DFT results

DFT (PBEsol) predicts that orthorhombic Ga3Al2AsBi4 (Imm2) (in the Ga3Al2AsSb4 lattice) (remark: without LO-TO splitting) has a top zone-centre optical mode of 334 cm-1.
DFT (PBEsol) predicts that Ti2MoAu (Ama2) (remark: without LO-TO splitting) has a top zone-centre optical mode of 344 cm-1.
DFT (PBEsol) predicts that tetragonal AgCu2AsTe4 (I-42m) (biaxial ε∥ = -1.6%, (001) plane) (remark: without LO-TO splitting) has a top zone-centre optical mode of 196 cm-1.
DFT (PBEsol) gives monoclinic V4Ni (C2/m) (biaxial ε∥ = -1.5%, (001) plane) (remark: without LO-TO splitting) a top zone-centre optical mode of 297 cm-1.
DFT (r2SCAN) gives SiO2 (Pna21) (remark: without LO-TO splitting) a top zone-centre optical mode of 1202 cm-1. Experimentally, SiO2 (rutile (stishovite), P42/mnm) has a highest zone-centre phonon of 967 cm⁻¹ (Raman scattering).
PET-OMat-S (machine-learned potential) gives orthorhombic Hf3NbC2N2 (Cmmm) (remark: without LO-TO splitting) a top zone-centre optical mode of 671 cm-1.
DFT (r2SCAN) predicts that orthorhombic HgSiS (Pmn2_1) (remark: without LO-TO splitting) has a top zone-centre optical mode of 384 cm-1.
PET-OMAD-S (machine-learned potential) gives Ta3Rh (Pm-3n) (remark: without LO-TO splitting) a top zone-centre optical mode of 247 cm-1.
DFT (PBEsol) gives tetragonal Pt5CdP (P4/mmm) (remark: without LO-TO splitting) a top zone-centre optical mode of 338 cm-1.
MACE-MPA-0 (machine-learned potential) gives Co3NiFe4 (Im-3m) (remark: without LO-TO splitting) a top zone-centre optical mode of 268 cm-1.
DFT (r2SCAN) gives anti-ThCr2Si2-type Gd2BiO2 (+2% biaxial (001) strain at constant perpendicular cell length) (remark: without LO-TO splitting) a top zone-centre optical mode of 481 cm-1.
hybrid DFT (HSE06) predicts that tetragonal ZrGaAl2 (I4/mmm) (remark: without LO-TO splitting) has a top zone-centre optical mode of 297 cm-1.
PET-MAD-S 1.6+D3(BJ) (machine-learned potential) gives trigonal In2AlSb3 (P3m1) (in the In2GaSb3 lattice) (remark: without LO-TO splitting) a top zone-centre optical mode of 316 cm-1.
hybrid DFT (HSE06) predicts that rhombohedral Na3HgF6 (R3) (remark: without LO-TO splitting) has a top zone-centre optical mode of 408 cm-1.
vdW-DF-C09 predicts that trigonal CaAu2Se2 (P-3m1) (in the CaAg2Se2 lattice) (remark: without LO-TO splitting) has a top zone-centre optical mode of 183 cm-1.
rVV10 gives trigonal Ga8TeSe7 (P3m1) (-1.5% [11-20] uniaxial strain) (remark: without LO-TO splitting) a top zone-centre optical mode of 286 cm-1.
r²SCAN+D3(BJ) gives Li2LaAlO4 (I-42m) (remark: without LO-TO splitting) a top zone-centre optical mode of 706 cm-1.
DFT (PBEsol) gives hexagonal Sr2Cu2PAs (P-6m2) (remark: without LO-TO splitting) a top zone-centre optical mode of 249 cm-1.
rVV10 predicts that trigonal HfSn3SSe7 (P3m1) (remark: without LO-TO splitting) has a top zone-centre optical mode of 287 cm-1.
DFT (PBEsol) gives tetragonal RhCo3Al4 (P4/mmm) (remark: without LO-TO splitting) a top zone-centre optical mode of 418 cm-1.
PET-OMat-S+D3(BJ) (machine-learned potential) predicts that Li2BaTe2 (P-3m1) (remark: without LO-TO splitting) has a top zone-centre optical mode of 329 cm-1.
DFT (PBEsol) predicts that cubic Mn2CoIn (F-43m) (biaxial ε∥ = -1%, (111) plane) (remark: not the ground state; without LO-TO splitting) has a top zone-centre optical mode of 264 cm-1.
hybrid DFT (HSE06) gives Hf3Zr (Pm-3m) (remark: without LO-TO splitting) a top zone-centre optical mode of 140 cm-1.
DFT (PBEsol) predicts that Lu2Mn3NiGa4 (C222) (remark: not the ground state; without LO-TO splitting) has a top zone-centre optical mode of 300 cm-1.
PET-OMAD-S (machine-learned potential) predicts that SrCd4Se2S3 (Immm) (remark: without LO-TO splitting) has a top zone-centre optical mode of 295 cm-1.
PET-OMat-S (machine-learned potential) predicts that Ta2ZrMoC4 (Pmmm) (remark: without LO-TO splitting) has a top zone-centre optical mode of 639 cm-1.
rVV10 gives AuBr (C2/m) (on the lattice of AuI) (remark: without LO-TO splitting) a top zone-centre optical mode of 194 cm-1.
DFT (PBEsol) gives Ba2LaRuO6 (R-3) (+2% uniaxial strain along [0001]) (remark: not the ground state; without LO-TO splitting) a top zone-centre optical mode of 730 cm-1.
DFT (r2SCAN) gives monoclinic Ga2AlB3N2P4 (Cm) (remark: without LO-TO splitting) a top zone-centre optical mode of 914 cm-1.
DFT (r2SCAN) gives cubic Cs2NaZnF6 (Fm-3m) (at a pressure of 4 GPa) (remark: without LO-TO splitting) a top zone-centre optical mode of 437 cm-1.
DFT (PBEsol) gives monoclinic Bi2Ti4O11 (C2/m) (+1% axial strain along [010] at fixed cross-section) (remark: without LO-TO splitting) a top zone-centre optical mode of 874 cm-1.
PET-OMAD-S (machine-learned potential) gives stannite Cu2CdSiTe4 (I-42m) (remark: without LO-TO splitting) a top zone-centre optical mode of 346 cm-1.